Calculated properties

The (1 1 0) facet of Sc3Pd2Zn (space group P4/mmm, tetragonal) (9.3 Å thick film) was studied in HSEsol, where its computed band gap equals 0.00 eV.

Sr2Ca3Pd2 (space group P-1, triclinic) was studied in SOGGA11, where its computed band gap equals 0.00 eV.

ThPbI6 (space group P-31c, trigonal) was studied in revM06, where its computed band gap equals 4.61 eV.

Within HISS, Pt3Cu (space group P4/mmm, tetragonal) is found to have a computed band gap of 0.00 eV.

ordered BaTe0.75Se0.25 (space group Im-3m, cubic) was studied in r²SCAN, where its computed band gap equals 1.27 eV.

The (1 0 0) facet of Pb2HgS3 (space group C2/m, monoclinic) (12.0 Å thick film) was studied in HISS+SOC, where its computed band gap equals 1.87 eV.

The (001) surface of clinopyroxene CaZnGe2O6 (space group C2/c) (10.5 Å film) was studied in DFT-LDA, where its computed band gap equals 2.44 eV.

The (11-20) facet of CrAlF6 (space group R-3, rhombohedral) (5.0 Å thick film) was studied in HSE, where its computed band gap equals 4.33 eV.

Within r2SCAN+SOC, the (010) surface of WMo2Si6 (space group Fmmm) (7.8 Å film) is found to have a computed band gap of 0.00 eV.

B5As3Sb2 (space group C2, monoclinic) was studied in r2SCAN+D3(BJ), where its computed band gap equals 1.18 eV.

The (0 1 0) facet of IrAl3 (space group Pnma, orthorhombic) (11.5 Å thick film) was studied in sX-LDA, where its computed band gap equals 0.00 eV.

Within HSE, the (11-20) facet of Nb2WTiC4 (space group R3m, rhombohedral) (6.2 Å thick film) is found to have a computed band gap of 0.00 eV.

In experiments on Ge0.8Si0.2 (diamond, random alloy, Fd-3m), the band gap is 0.85 eV (300 K). Ge4Si (space group C2/m) was studied in vdW-DF, where its computed band gap equals 0.53 eV.

The (1 0 0) facet of LaScPt2Zn (space group I-4m2, tetragonal) (8.1 Å thick film) was studied in r²SCAN, where its computed band gap equals 0.00 eV.

Within r²SCAN, the (1 0 0) facet of LaFe2PN (space group Cmcm, orthorhombic) (5.6 Å thick film) is found to have a computed band gap of 0.00 eV.

Within HSE, CoCuInBi (space group Pmn21) is found to have a computed band gap of 0.00 eV.